DFT results

PbSO3 (Pnma) / PBEsol / volume: 15 Å³/atom; vs lab value: PbSO3 (P21/m): volume = 14.77 Å³/atom (diffraction)
KNa4Ba (P-6m2) / PBE+D3(BJ) / density of states within about 0.4 eV of the Fermi level: 0.750 states/eV per atom
W4Se7Te (Cm), neutral Se vacancy (site 3 of 7), 24-atom cell / PBE+D3(BJ) / mean outward shift of the defect site's first shell of neighbours: -0.078 Å / largest shift of a host atom: 0.118 Å
zircon-type LuVO4 (I41/amd) / PBEsol / volume: 13 Å³/atom; vs lab value: volume = 12.80 Å³/atom (298 K, diffraction)